Computed values

According to DD-r2SCANH, the strontium rhenium oxide SrReO3 (C2/m) has a theoretical width of the largest electronic gap close to EF of 2.641 eV and a theoretical HOMO-LUMO energy gap ΔEHL of 2.641 eV.
According to GGA-PBEsol, a nitrogen-on-oxygen substitution (NO) (site 2 of 3) in Sr2Sb2O7 (Imma) (1 in 28) (remark: doubtful) has a theoretical width of the largest electronic gap close to EF of 0.388 eV. When Sr2Sb2O7 (Imma) is measured, the optical gap is 4.3 eV (from a Tauc plot, at an unstated temperature, by diffuse reflectance, on a powder).
At the r2SCAN+D3(BJ) level, Tl substituting for Cs in Cs2SrF4 (I4/mmm) (1 in 10) shows a theoretical width of the largest electronic gap close to EF of 5.789 eV and a theoretical HOMO-LUMO energy gap ΔEHL of 5.789 eV.
At the RS-DDH level, a neutral Sc vacancy (site 2 of 5) in YSc5AlN7 (Cm) (28-atom cell) (remark: doubtful: the moment doesn't fit the electron count, so bands are partly filled on this k-mesh) shows a theoretical width of the largest electronic gap close to EF of 0.696 eV, a theoretical HOMO-LUMO energy gap ΔEHL of 0.000 eV, a net spin magnetic moment per cell of 2.25 Bohr magnetons and a highest spin magnetic moment among all atomic sites of 0.556 Bohr magnetons.
At the HSE12s level, an indium-on-cadmium substitution (InCd) (site 3 of 3) in magnesium cadmium telluride MgCd3Te4 (Pm) (1 in 12) shows a theoretical width of the largest electronic gap close to EF of 1.346 eV and a highest spin magnetic moment among all atomic sites of 0.171 Bohr magnetons.
At the HSEsol level, Rb2Ba3Cu2Sb2S10 (C2/m) shows a theoretical width of the largest electronic gap close to EF of 2.325 eV and a theoretical HOMO-LUMO energy gap ΔEHL of 2.325 eV.
According to HSE, a zirconium-on-indium substitution (ZrIn) in scandium zinc indium oxide ScZn3InO6 (R3m) (1 in 4) has a theoretical width of the largest electronic gap close to EF of 2.736 eV and a theoretical HOMO-LUMO energy gap ΔEHL of 0.000 eV.
According to HSE, a neutral Ga interstitial in In3GaP2As2 (Fmm2) (32-atom cell) has a theoretical width of the largest electronic gap close to EF of 0.204 eV and a theoretical HOMO-LUMO energy gap ΔEHL of 0.000 eV.
At the M06-SX level, ZrMo2O8 (C2/c) shows a theoretical width of the largest electronic gap close to EF of 4.975 eV and a theoretical HOMO-LUMO energy gap ΔEHL of 4.975 eV.
At the rVV10 level, a chlorine-on-sulfur substitution (ClS) (site 3 of 3) in WMoS3Se (Pmc21) (1 in 12) shows a theoretical width of the largest electronic gap close to EF of 0.553 eV and a theoretical HOMO-LUMO energy gap ΔEHL of 0.000 eV.
At the HSE level, NaNpCO5 (Pmn21) (remark: doubtful) shows a theoretical width of the largest electronic gap close to EF of 3.952 eV.
According to WC, h-WO3 (P6/mmm) has a theoretical width of the largest electronic gap close to EF of 0.623 eV and a theoretical HOMO-LUMO energy gap ΔEHL of 0.623 eV. When WO3 (hexagonal, P6/mmm) is measured, the band gap is 2.74 eV (nanostructure, UV-vis diffuse reflectance).